Simulation summary

Formula	Symmetry	lab value	Theory	Remark	Result
Ag(111) (Fm-3m) grown on GaF3(01-12) (R-3c), lattice match 4	-	-	r²SCAN+rVV10	-	shortest interfacial contact distance 2.46 angstrom; interfacial dipole -1.58 eV
IrGe/InP(110) interface	-	-	r²SCAN with HSE06 band edges	this method failed a lab check: a barrier's change between two contacts on one III–V crystal; this method failed a lab check: a barrier's change between two nitrides or other such compounds on Si or Ge	n-type SBH 0.360 eV; p-type SBH 0.976 eV
monolayer MoTe2 supported on Ni(100)	-	-	r²SCAN+rVV10	-	work of adhesion W_adh for rigid separation 1.55 J/m^2; interfacial spacing 2.29 angstrom; WF of the contact 5.05 eV; change in vacuum level upon adsorption of the 2D material -0.740 eV
Zr6In2N	Fm-3m	-	r2SCAN	-	first-step mass gain due to Mg uptake 12.3 %
Im-3m K(110) on Pbam Ca2SnO4(111)	-	-	r²SCAN+rVV10	this method failed a lab check: work of separation	work of separation 0.626 J/m^2
Ba3Nb2O8(0001) (R-3m) grown on PbS(100) (Fm-3m)	-	-	r²SCAN+rVV10	-	work of separation 0.513 J/m^2; shortest interfacial contact distance 2.39 angstrom; interfacial dipole -2.17 eV
P42/mnm MgF2(101) on P-31m SrSb2O6(10-11), fit 2	-	-	r²SCAN+rVV10 with HSE06 band edges	-	valence band offset (MgF2 relative to SrSb2O6) -1.46 eV; conduction band offset (MgF2 relative to SrSb2O6) 3.31 eV
PbF4(001) (I4/mmm) grown on YF3(010) (Pnma)	-	-	r²SCAN+rVV10	-	work of separation 0.339 J/m^2; shortest interfacial contact distance 2.45 angstrom; interfacial dipole -0.110 eV
YPaC3	P4/nmm	-	r2SCAN	-	formation enthalpy -0.42 eV/atom
Pt(111) coating on wurtzite-structured ZnO(10−10)	-	-	r²SCAN+rVV10	this method failed a lab check: a work of adhesion's change between two substrates	work of separation 1.65 J/m^2; metal–substrate work of adhesion Wa (not exceeding 2σ_metal) 1.65 J/m^2; wetting angle θ 102 degrees
SrRuO3(100) (Pnma) grown on LaAlO3(110) (Pm-3m)	-	-	r²SCAN+rVV10	this method failed a lab check: work of separation	work of separation 3.61 J/m^2
Nb2O5(100) (C2/c) grown on ZrSe3(001) (P2_1/m)	-	-	r²SCAN+rVV10	-	work of separation 0.343 J/m^2; shortest interfacial contact distance 3.14 angstrom; interfacial dipole 0.396 eV
MgIn2GeN4	I-42m	-	HSE06	-	n-type Fermi surface complexity factor Nv*K* from HSE06 1; HSE06 conduction-band effective mass in the light-mass direction 0.17 m_0; effective mass m* of electrons along the axis of largest mass from the HSE06 hybrid functional 0.19 m_0; smallest HSE06-calculated vertical energy difference between the electron band and the next band near the CB edge 2.6 eV; assured Fermi surface complexity factor for electrons from HSE06 1; assured conduction-band density of states effective mass at the HSE06 level 0.17 m_0
KBeAs	Pnma	-	r2SCAN	-	K0 27 GPa
CuGaS2(101) (I-42d) with a CdF2(110) (Fm-3m) overlayer, lattice match 2	-	-	r²SCAN+rVV10 with HSE06 band edges	-	valence band offset (CdF2 relative to CuGaS2) -3.98 eV; conduction band offset (CdF2 relative to CuGaS2) -0.938 eV
antiperovskite Ca3SnO	Pm-3m	volume 22.59 Å³/atom (diffraction)	PBEsol	-	V/N 21.8 Å³ per atom
monolayer MoS2 supported on Cr(110)	-	-	r²SCAN+rVV10 with HSE06 band edges	the sheet didn't stay whole; this method failed a lab check: a barrier's change between two contacts, against spectra	n-type SBH 0.858 eV; p-type SBH 1.22 eV
BaSe(100) (Fm-3m) grown on BaS3(100) (P-42_1m), lattice match 2	-	-	r²SCAN+rVV10	-	work of separation 0.421 J/m^2; shortest interfacial contact distance 3.02 angstrom; interfacial dipole -0.531 eV
R-3m NaYS2(0001) on R-3m NaHoS2(0001), fit 3	-	-	r²SCAN+rVV10 with HSE06 band edges	4f levels left out	valence band offset (NaYS2 relative to NaHoS2) -0.0737 eV; conduction band offset (NaYS2 relative to NaHoS2) -0.00247 eV
Cd(0001) coating on Al2O3(100) (β-gallia type)	-	-	r²SCAN+rVV10	-	interfacial separation 3.18 angstrom
PbS(100) (Fm-3m) grown on Ba2SnO4(001) (I4/mmm)	-	-	r²SCAN+rVV10	-	work of separation 0.871 J/m^2; shortest interfacial contact distance 2.72 angstrom; interfacial dipole 2.03 eV
LuNbO4(010) (C2/c) with an YNbO4(010) (C2/c) overlayer	-	-	r²SCAN+rVV10 with HSE06 band edges	-	valence band offset (YNbO4 relative to LuNbO4) 0.0608 eV; conduction band offset (YNbO4 relative to LuNbO4) 0.0413 eV
Zr5Ge3(10-10) (P6_3/mcm) contact to ZnSe(110) (F-43m)	-	-	r²SCAN+rVV10 with HSE06 band edges	this method failed a lab check: a barrier's change between two metals on one substrate	n-type SBH 0.491 eV; p-type SBH 1.85 eV
LiF(100) (Fm-3m) grown on Ca4Al6O13(100) (I-43m)	-	-	r²SCAN+rVV10	-	work of separation 0.538 J/m^2; shortest interfacial contact distance 1.84 angstrom; interfacial dipole -0.544 eV